Computed values

compound	symmetry	case	method	result	expt.
Mg2Al2O5 (magnesium aluminum oxide)	P-3m1	(0001) slab	r2SCAN	surface energy 0.1 J/m2	-
ScTi4Si2N8	R-3m	-	r2SCAN	net magnetic moment 0.0 μB/atom	-
Ba2HgTe3	Pnma	temperature: 300	derived from AMSET without the carriers' screening of phonons (r2SCAN's bands fitted to HSE06's, with spin-orbit coupling), and from the phonons' Boltzmann equation (r2SCAN)	peak figure of merit with holes at 900 K for the lattice scaled from 300 K 0.62	-
CaY3O2N2	P4/mmm	compare: mixture	RPBE against the same mixture relaxed again	energy in RPBE above the mixture of its competing phases 71 meV per atom	-
intermetallic Co2Zn	I4/mmm	-	r2SCAN	formation energy 0.0 eV/atom	-
ZrMo2O8 (zirconium molybdenum oxide)	C2/c	temperature: 300	r2SCAN+rVV10	lattice thermal conductivity in its best direction at 300 K by the Boltzmann equation in r2SCAN 8.93 W/(m K); mean lattice thermal conductivity with one isotope of each element at 300 K by the Boltzmann equation in r2SCAN 6.21 W/(m K); share of the heat-carrying phonons' scattering that is by four-phonon collisions at 300 K by the Boltzmann equation in r2SCAN 8.0 %; free path beyond which half of the heat is carried at 300 K by the Boltzmann equation in r2SCAN 40.8 nm; lattice thermal conductivity along a at 300 K by the Boltzmann equation in r2SCAN 2.66 W/(m K); lattice thermal conductivity along b at 300 K by the Boltzmann equation in r2SCAN 7.45 W/(m K)	-
Cr3Si4 (chromium silicide)	I4/mmm	-	phonons alone in r2SCAN, at 300 K	mean free path of electrons at 300 K in r2SCAN, with any correction for spin-orbit coupling 8.5 nm; phonon-limited resistivity at 300 K in r2SCAN, with any correction for spin-orbit coupling 31.12 μΩ cm	-
Zn2Si5P4H4	I-42d	-	r2SCANh	net magnetic moment 0.0 μB/atom	-
intermetallic Ba2Ni2Cu	Cmce	-	isotropic Eliashberg theory in r2SCAN	superconducting temperature by isotropic Eliashberg theory in r2SCAN, with any correction for spin-orbit coupling 0.2 K	-
Tl5SrTiVS8	P21212	-	r2SCAN+rVV10	computed band gap 2.0 eV	-
cubic perovskite SrSiO3	-	temperature: 300	HSE06	lattice thermal conductivity along c at 300 K by the Boltzmann equation in HSE06 17.32 W/(m K)	-
wolframite NiWO4	-	-	r2SCAN+U	formation energy -1.9 eV/atom	formation enthalpy = -1127 kJ/mol, or -1.947 eV/atom
BeMoO4 (beryllium molybdenum oxide)	I-4	-	r2SCAN	formation energy -2.4 eV/atom	-
CsCl-type FeCo	-	double counting: fixed, bands: r2scan, kelvin: 600	r2SCAN+DMFT at 600 K with a fixed double counting	resistivity's change with a tenth of the assumed scattering rate 9 %; paramagnet's power factor at 600 K by DMFT 0.2 μW/(cm K²); paramagnet's electronic thermal conductivity at 600 K by DMFT 18.5 W/(m K)	-
BaGeO3	P6_3cm	-	HSE06	net magnetic moment 0.0 μB/atom	-
ZnCN2	I-42d	-	r2SCAN+rVV10	largest acousto-optic figure of merit for longitudinal sound 3.42 10⁻¹⁵ s³/kg; largest Brillouin figure n⁷p²/ρv 173.4 10⁻⁹ m² s/kg; change of the mean refractive index with pressure 8.87 10⁻³ per GPa; largest stress-optic coefficient 17.2 per TPa	-